- Ta₂W₃ [R-3m], [0001] axis strained uniaxially by -1.5%: r²SCAN-L electronic DOS in a window of about ±0.2 eV centered on the Fermi energy 0.554 states/eV per atom, strain energy 2.951 meV/atom, applied uniaxial stress (σ > 0 for tension) -3.922 GPa
- PbMnMgF₆ [P312]: rSCAN net magnetization 0.56 μB per atom
- ZnSc₂CSn [P4/mmm]: WC formation energy per atom -0.52 eV/atom
- Nb5CoZn4 [P4/mmm]: r2SCAN meta-GGA formation energy per atom -0.09 eV/atom
- CaCrMnP2 [I-4m2]: DFT (PBEsol) net magnetization 0.61 μB per atom
- NbS2, sheet, +2% uniaxial strain in its plane, at right angles to a shortest lattice vector: WC wavenumber of the lowest-lying optical phonon at the Brillouin zone centre (negative if imaginary) 208.4 cm-1
- C49 HfGe₂, [100] axis strained uniaxially by -3%: r2SCAN meta-GGA electronic DOS in a window of about ±0.2 eV centered on the Fermi energy 0.269 states/eV per atom, strain energy 8.937 meV/atom, applied uniaxial stress (σ > 0 for tension) -5.494 GPa
- CaCuTe₂ [P4/mmm]: r2SCAN meta-GGA electronic DOS in a window of about ±0.2 eV centered on the Fermi energy 0.577 states/eV per atom, average Fermi velocity 4.494 10⁵ m/s
- Gd₂O₂Te [I4/mmm]: r2SCAN meta-GGA maximum local spin moment 6.755 μ_B
- EuPd [Cmcm]: DFT (PBEsol) volume per atom 23.4 Å³/atom
- GeH2Br2 [C2/c]: r²SCAN+D3(BJ) volume per atom 22.5 Å³/atom
- L12 FePt3 [Pm-3m], -0.8% biaxial strain in the (001) plane: PBEsol+DMFT (remark: not the ground state) maximum PM-phase persistent d-shell moment 2.845 μ_B, maximum equal-time d-shell moment 2.997 μ_B
- Mg₆SnO₈ [Fm-3m]: MACE-MPA-0 (machine-learned potential) bulk modulus 128 GPa
- Hf₂VIn [P4/mmm]: SevenNet-l3i5 (machine-learned potential) (remark: doubtful: it relaxed to a cell whose proportions differ from the given one's by over 8%) volume per atom 19.6 Å³/atom
- HfTa₄Fe [C2/m]: HSE06 hybrid DFT (remark: doubtful) volume per atom 18.0 Å³/atom
- Te₂Se [P6₃mc], [0001] axis strained uniaxially by +1.5%: r²SCAN+rVV10 (remark: doubtful) orientationally averaged effective hole mass (harmonic average) 0.318 m_e
- Y₅CSe₄ [I4/m]: HSE06 hybrid DFT theoretical VBM–CBM gap 0.00 eV
- Li2LaNi [Cmcm]: r2SCAN meta-GGA formation energy per atom -0.03 eV/atom
- TiTa₅Ge₃ [R3], (0001) plane strained biaxially by +1.6%: HSE06 hybrid DFT theoretical VBM–CBM gap 0.00 eV
- PbMnO₂ [R-3m]: PBE+U formation energy per atom -1.53 eV/atom
- TaV₃Co₄Ge₄ [Cc]: MACE-MPA-0 (machine-learned potential) arithmetic mean of the Voigt and Reuss shear moduli 69.89 GPa, E_Hill 187.5 GPa, maximum zone-centre phonon frequency ω_max of the modelled cell 308.8 cm-1, E − E(Pm ordering) 0.738 meV/atom, isotropic Poisson ratio (VRH) 0.342, aggregate compressional wave velocity VP 5.691 km/s
- Pb₇Se₃Te₄ [R-3m], [0001] axis strained uniaxially by +0.8%: GFN1-xTB (tight binding) strain energy 0.261 meV/atom, applied uniaxial stress (σ > 0 for tension) 0.384 GPa
- BiSbO₄ [Cmc2₁]: DFT (PBEsol) electron band mass 1.37 m_e
- ZnZr₃C₂ [P6₃/mmc]: r2SCAN meta-GGA theoretical VBM–CBM gap 0.00 eV
- PdCuSn₄ [P4/mmm], cell parameters taken from PdAgSn₄: PET-OMAD-S (machine-learned potential) arithmetic mean of the Voigt and Reuss shear moduli 13.79 GPa, E_Hill 38.22 GPa, elastic stiffness coefficient c11 74.55 GPa, elastic stiffness coefficient c12 55.94 GPa, elastic stiffness coefficient c13 40.62 GPa, elastic stiffness coefficient c33 79.32 GPa
- Mg₃HgZnTe₅ [R3m]: r2SCAN meta-GGA electron band mass 0.12 m_e
- Ta6W [R-3]: EAM (force field) arithmetic mean of the Voigt and Reuss shear moduli 77.07 GPa, E_Hill 205.7 GPa, elastic stiffness coefficient c11 318.1 GPa, elastic stiffness coefficient c12 156.2 GPa, elastic stiffness coefficient c13 145.1 GPa, elastic stiffness coefficient c33 336.1 GPa
- KV₂S₂O [P4/mmm]: PBEsol+DMFT maximum PM-phase persistent d-shell moment 1.975 μ_B, maximum equal-time d-shell moment 2.401 μ_B
- Pu2SOF2 [P-4m2]: SevenNet-l3i5 (machine-learned potential) formation energy per atom -2.93 eV/atom
- W4PtGaS8 [F-43m]: HSE06 hybrid DFT volume per atom 18.0 Å³/atom
- Ba₂In₂O₅ [Ima2]: r2SCAN meta-GGA volume per atom 17.1 Å³/atom; vs expt.: volume 16.97 Å³/atom (diffraction)
- MgZn₅SeTe₅ [P3m1]: DFT (PBEsol) theoretical minimum direct band gap 1.289 eV